First-principles data

hexagonal MoSTe (space group P63mc), freestanding sheet, 5 layers
functional: PBE+D3(BJ)
remark: doubtful
work function: 3.33 eV

tetragonal barium iron tantalate (Ba2FeTaO6) (space group P4/mmm)
functional: PBE
lattice constant a: 4.028 Å
lattice constant c: 8.481 Å

monoclinic Sc2Ga2SiO8 (space group C2/m), V_O (q = 0) defect (next to 3 Ga and 1 Sc), 39-atom cell
functional: PBEsol
mean outward shift of the defect site's first shell of neighbours: -0.089 Å
largest shift of a host atom: 0.738 Å

cubic calcium titanate
functional: r2SCAN
bulk modulus: 195 GPa
observed: CaTiO3 (Pnma): bulk modulus = 176 GPa

hexagonal indium nitride
functional: PBEsol
volume: 15.5 Å³/atom
observed: volume = 15.39 Å³/atom (diffraction)

orthorhombic CoNiCu intermetallic (space group Imm2), (010) face, 7.0 Å film
functional: PBEsol
density of states within about 0.2 eV of the Fermi level: 1.226 states/eV per atom
spin polarisation near the Fermi level: -74.36 %
largest spin moment on one atom: 1.822 μB

Ni2GeSi (space group Pmn21), (010) surface, 5.3 Å film
functional: PBE
surface energy: 1.60 J/m2

wurtzite GaP (space group P63mc), (10-10) surface, 6.7 Å film
functional: PBE
ionization potential: 5.33 eV
observed: GaP (F-43m): ionisation energy = 6 eV (approximate)